Computed values

* Al5GaN6 (space group #156): r2SCAN volume 10.6 Å³ per atom
* W2MoS3Se3 (space group #8), (001)-plane biaxial strain: -0.8%: mBJ calculated band gap 0.98 eV
* Li2PbNP (space group #123), keeping the Li2PbNAs lattice: WC calculated band gap 0.00 eV
* SnPbO2 (space group #99), (001)-plane biaxial strain: -3%: HSE06 calculated band gap 0.68 eV
* Ti6AlSiC4 (space group #187), (0001)-plane biaxial strain: +3%: MACE-MPA-0 (machine-learned potential) volume 12.9 Å³ per atom
* Tl6MnGe2F18 (space group #164): PBE+U lattice constant a 11.04 Å, lattice constant c 5.106 Å
* MgRu6As2P2 (space group #38), (001)-plane biaxial strain: +1%: PBE volume 14.7 Å³ per atom
* CaLi2 (space group #139): PBEsol (remark: doubtful) volume 27.3 Å³ per atom [observed: CaLi2 (Fd-3m): volume = 28.94 Å³/atom (diffraction)]
* In6Se5S, atomically thin sheet, uniaxial ε = -2% along the shortest lattice translation: r2SCAN lattice constant a 3.931 Å, lattice constant b 20.94 Å, mean distance to the nearest neighbour 2.612 Å, height between the outermost atoms 5.401 Å, shortest distance from In to its first shell of neighbours 2.538 Å, longest distance from In to its first shell of neighbours 2.797 Å
* Mg4As2Te (space group #187): PBEsol (remark: without LO-TO splitting) top optical phonon 416 cm⁻¹
* KInTe2 (space group #140), (110)-plane biaxial strain: +4.5%: PBEsol calculated band gap 0.94 eV
* CuBiF4 (space group #65): r2SCAN (remark: without LO-TO splitting) top optical phonon 431 cm⁻¹